## silicon-XII
WC results
remark: doubtful
elastic Debye temperature: 614.7 K
experiment: Si (diamond, Fd-3m): Debye temperature = 658 K

## NaLi2H3 (P-3m1), uniaxial [11-20] strain of -2%
GGA-PBEsol results
volume: 9.7 Å³ per atom

## La2RuAlO6 (P4/mmm)
PET-OMat-S (machine-learned potential) results
volume: 11.8 Å³ per atom

## Fe6PtCu (P4/mmm)
GGA-PBEsol results
energy of formation: 0.06 eV per atom

## cubic diamond (carbon), biaxially strained by +2% in the (110) plane
PET-OMat-S+D3(BJ) (machine-learned potential) results
volume: 5.8 Å³ per atom
experiment: unstrained C (Fd-3m): volume = 5.67 Å³/atom (323 K, diffraction)

## MnFePtPd (P4mm)
r2SCAN meta-GGA results
remark: not the ground state
net moment: 2.04 μB per atom

## calcite-type aluminum orthoborate
r2SCAN meta-GGA results
lowest optical phonon at the zone centre (negative if imaginary): 322.2 cm⁻¹
mean electronic relative permittivity: 3.037
long-wavelength refractive index (mean over directions): 1.743
birefringence (extraordinary less ordinary index): -0.073

## Ga2InP3 (P3m1), -2.25% biaxial strain in the (0001) plane, other dimensions held
HSE06@PBE results
computed smallest direct gap: 1.988 eV

## Cd5HgS3Se3 (Cm), biaxially strained by +3% in the (001) plane
HSE06@PBE results
computed band gap: 1.24 eV

## M'-lutetium tantalate (P2/c), biaxially strained by +1% in the (001) plane
GGA-PBE results
computed smallest direct gap: 4.431 eV

## Ga2AlP2Sb (Imm2), -0.75% biaxial strain in the (001) plane
CHGNet 0.3.0 (machine-learned potential) results
volume: 23.1 Å³ per atom

## GeCr2SiTe6 (R3)
revPBE results
net moment: 0.60 μB per atom